How well do first-principles methods describe ScAgSn (Ima2)?

Volume
- calculated, r²SCAN+rVV10: 20.97 Å³/atom
- calculated, DFT (PBE): 21.6 Å³/atom
- calculated, r2SCAN meta-GGA: 21.27 Å³/atom
- expt.: 20.96 Å³/atom (293 K, diffraction)